* rock-salt SrTe (Fm-3m), +1.5% biaxial strain in the (001) plane: GGA-PBEsol ρ 4.813 g/cm³, average distance from each atom to its closest neighbor 3.295 angstrom, smallest first-neighbour distance of strontium 3.295 angstrom, first-shell Sr bond distance (max.) 3.357 angstrom, lattice strain perpendicular to the (001) planes -0.359 %; vs lab value: unstrained SrTe (rock-salt, Fm-3m): density = 4.83 g/cm³
* Au3InGe4 (P-3m1): GGA-PBEsol ρ 10.04 g/cm³, average distance from each atom to its closest neighbor 2.702 angstrom, lattice parameter along the a axis 4.059 angstrom, lattice constant c 23.10 angstrom, mean radius of the first coordination shell around the germanium site 2.818 angstrom
* Cu (Fm-3m): GGA-PBE ρ 8.791 g/cm³, average distance from each atom to its closest neighbor 2.570 angstrom, lattice parameter along the a axis 3.635 angstrom, d_min(Cu–any atom) 2.570 angstrom; vs lab value: density = 8960 kg/m³ (at STP), a = 3.608 Å (fcc, polycrystal, electrodeposited, 99.8% pure)
* GaC (P6₃/mmc): GGA-PBE ρ 5.316 g/cm³, mean distance between the gallium site and the 5 closest atoms 2.183 angstrom
* PdNi (P4/nmm): GGA-PBE ρ 10.38 g/cm³, average distance from each atom to its closest neighbor 2.534 angstrom, lattice parameter along the a axis 2.707 angstrom, lattice constant c 7.211 angstrom, mean distance between the palladium site and the 12 closest atoms 2.724 angstrom
* rhombohedral KNbO3 (R3m): DFT-LDA ρ 4.808 g/cm³, average distance from each atom to its closest neighbor 2.071 angstrom, lattice parameter along the a axis 5.600 angstrom, lattice constant c 6.868 angstrom, mean distance between the potassium site and the 6 closest atoms 2.766 angstrom; vs lab value: KNbO3 (perovskite type): density = 4.62 g/cm³ (X-ray cell volume)
* ScAgGe (P-62m): DFT-LDA ρ 7.212 g/cm³, average distance from each atom to its closest neighbor 2.653 angstrom, lattice parameter along the a axis 6.741 angstrom, lattice constant c 3.958 angstrom, mean distance between the silver site and the 12 closest atoms 2.902 angstrom; vs lab value: a = 6.865 Å (Guinier powder X-ray diffraction)
* TiGa3N4 (Pm-3m): GGA-PBE ρ 6.524 g/cm³, average distance from each atom to its closest neighbor 2.152 angstrom, lattice parameter along the a axis 4.303 angstrom, mean distance between the titanium site and the 6 closest atoms 2.152 angstrom